Crystal & Space group & System & Method & Remark & Result & experiment \\
\hline
Ti6NbN7 (titanium niobium nitride) & R-3m, #166 & under an applied pressure of 9 GPa & DFT-r2SCAN & - & average DOS within approximately ±0.4 eV of the Fermi level 0.399 states/eV per atom & - \\
SrBaHf2O6 & P4/mmm & - & DFT-PBEsol & - & enthalpy of formation -3.5 eV per atom & - \\
InAlN2 (indium aluminum nitride) & Cm, #8 & - & DFT-PBEsol & - & enthalpy of formation -0.7 eV per atom & - \\
Nb2S5 (niobium sulfide) & I4/mmm, #139 & - & MACE-MPA-0 (machine-learned potential) & - & B_0 49 GPa & - \\
Sr2ZrNbO6 (strontium zirconium niobium oxide) & P4/mmm, #123 & initial space group P4/mmm & DFT-PBE & - & calculated bandgap energy 0.0 eV & - \\
TaO2Br & P4/mmm, #123 & - & WC & - & calculated bandgap energy 1.3 eV & - \\
SrTiO3 (strontium titanium oxide) & R3m, #160 & - & r²SCANh & - & calculated bandgap energy 3.3 eV & SrTiO3 (perovskite, Pm-3m): band gap 3.3 eV \\
M'-type YTaO4 & - & (001)-plane biaxial strain: -1.5% & DFT-PBEsol & - & first-shell Ta bond distance (max.) 2.213 Å; (001) out-of-plane strain 1.039 % & - \\
MoSeTe & P-6m2, #187 & (0001)-plane biaxial strain: -1.5% & DFT (LDA) & - & strain energy E_s 6.281 meV atom⁻¹; average in-plane stress (σ_xx + σ_yy)/2 (tensile > 0) -3.158 GPa & - \\
YRu3Si2 (yttrium ruthenium silicide) & P6/mmm, #191 & - & revPBE & doubtful & average DOS within approximately ±0.2 eV of the Fermi level 0.920 states/eV per atom & - \\
WMoTe4 & P-6m2 & - & LDA (VWN) & - & calculated bandgap energy 0.7 eV & - \\
Rb3NbO8 (rubidium niobium oxide) & I-42m, #121 & (100)-plane biaxial strain: -1% & DFT-r2SCAN & - & mean atomic volume 16 Å^3/atom & - \\
KWN2F & P4/mmm, #123 & - & rSCAN & - & average DOS within approximately ±0.2 eV of the Fermi level 0.320 states/eV per atom & - \\
NaScHf2O6 (sodium scandium hafnium oxide) & I-42m, #121 & under an applied pressure of 4 GPa & optB86b-vdW & - & reciprocal of the direction-averaged inverse hole effective mass 1.237 m_e & - \\
Pb2Si (lead silicide) & Imm2, #44 & - & DFT-PBEsol & - & enthalpy of formation 0.4 eV per atom & - \\
Sr2BiNbO6 (strontium bismuth niobium oxide) & I4/m, #87 & - & DFT-PBEsol & - & mean atomic volume 15 Å^3/atom & - \\